Simulation summary

hybrid DFT (HSE06) gives rock-salt thallous bromide a calculated minimum direct band gap of 2.87 eV. In the lab, TlBr (Pm-3m) shows a smallest direct gap of 3.05 eV (optical).
DFT (r2SCAN) predicts that NaTmF4 (P21/m) has an E$_f$ of -4.03 eV/atom.
r²SCAN+rVV10 gives Na$_2$SrCdAs$_2$ (Pmc2$_1$, no. 26) a total magnetic moment per atom of 0.00 Bohr magnetons per atom.
DFT (r2SCAN) predicts that silver bismuth disulfide (P3$_1$21, no. 152) has an E$_f$ of -0.32 eV/atom. Measurements on AgBiS2 (phase not stated) find a formation enthalpy of -118.6 kJ/mol (298 K, EMF).